First-principles data

Re4Os5B (space group P-6m2, #187); LDA; bulk modulus: 427 GPa
LiMn2Co2Sb2 (space group P-4m2, #115); r²SCAN; bulk modulus: 98 GPa
Mn2TcSi (space group I4/mmm); r²SCAN; bulk modulus: 166 GPa
MnFe3Al8 (space group P4_2/mnm, #136); GGA-PBEsol; bulk modulus: 154 GPa
Be2Sb2O7 (space group P-1, #2); r²SCAN; bulk modulus: 166 GPa
Ca3Cu8O11 (space group Ama2, #40); r2SCAN+U+rVV10; bulk modulus: 136 GPa
KNi2O4 (space group P2_1/m, #11); r2SCAN+U; bulk modulus: 88 GPa
Ca5(BO3)3F (space group Cm, #8); r²SCAN; bulk modulus: 96 GPa
β-iron monoboride (space group Pnma, #62); r²SCAN; bulk modulus: 237 GPa [observed: bulk modulus 248 GPa (powder, X-ray diffraction in a diamond anvil cell to 24 GPa)]
CoFeO3 (space group R-3, #148); r²SCAN; bulk modulus: 226 GPa
Na2Hg3Ge2 (space group R-3m, #166); r²SCAN; bulk modulus: 19 GPa
Ti2RuO6 (space group Pmn2_1, #31); r2SCAN+U; bulk modulus: 242 GPa